{"formula": "Cu2AsTe", "sg": "P-6m2", "xc": "DFT-PBEsol", "formation energy [eV/atom]": 0.04}
{"formula": "Cd2Mg2STe2Se", "sg": "Amm2", "xc": "DFT-r2SCAN", "formation energy [eV/atom]": -0.96}
{"formula": "post-perovskite MgGeO3", "sg": "Cmcm", "case": "uniaxially strained by +0.75% along [010]", "xc": "DFT-r2SCAN", "static dielectric constant": 21.3, "expt.": "unstrained MgGeO3 (Pbca): static permittivity = 6.8 (polycrystal, microwave dielectric measurement)"}
{"formula": "Hg2MgSSe2", "sg": "P3m1", "xc": "DFT-r2SCAN", "remark": "doubtful", "formation energy [eV/atom]": -0.52}
{"formula": "CaCl2", "sg": "Fm-3m", "xc": "HSE06+BSE", "refractive index at 589 nm with excitons": 1.951, "expt.": "CaCl2 (hydrophilite, Pnnm): refractive index = 1.605 (at 589 nm)"}
{"formula": "ZnSnCl6", "sg": "R-3", "xc": "SevenNet-l3i5 (machine-learned potential)", "lowest optical phonon at the zone centre (negative if imaginary) [cm⁻¹]": 42.65}
{"formula": "GaBr2I", "sg": "P63/mmc", "case": "(11-20) in-plane biaxial strain of -1.5%, no out-of-plane cell relaxation", "xc": "DFT (LDA)", "remark": "doubtful: it relaxed to a cell whose proportions differ from the given one's by over 8%", "energy relative to the unstrained cell [meV/atom]": 3.668, "mean in-plane stress, positive in tension [GPa]": -1.161}
{"formula": "Sr2Ta2O7", "sg": "Cmcm", "case": "at 5 GPa", "xc": "DFT-r2SCAN", "longest distance from O to its first shell of neighbours [Å]": 2.132, "change in volume [%]": -3.553}
{"formula": "Nb4C3N", "sg": "Fmm2", "xc": "MACE-MPA-0 (machine-learned potential)", "transverse speed of sound in a polycrystal [km/s]": 3.346, "elastic Debye temperature [K]": 497.1}
{"formula": "Al2MoW3C2", "sg": "P3m1", "case": "at the lattice parameters of Nb3MoAl2C2", "xc": "DFT-HSE06", "calculated band gap [eV]": 0.00}
{"formula": "Ag4NaBr5", "sg": "I4/mmm", "case": "-1.6% equibiaxial strain in (001)", "xc": "GFN1-xTB (tight binding)", "energy relative to the unstrained cell [meV/atom]": 3.440, "mean in-plane stress, positive in tension [GPa]": -1.454}
{"formula": "GaInRbCsO4", "sg": "I-4", "case": "at 9 GPa", "xc": "DFT-r2SCAN", "lattice constant a [Å]": 5.995, "lattice constant c [Å]": 7.291, "density [g/cm³]": 5.917, "mean distance to the nearest neighbour [Å]": 2.101, "shortest distance from Cs to its first shell of neighbours [Å]": 2.787, "longest distance from Cs to its first shell of neighbours [Å]": 2.787}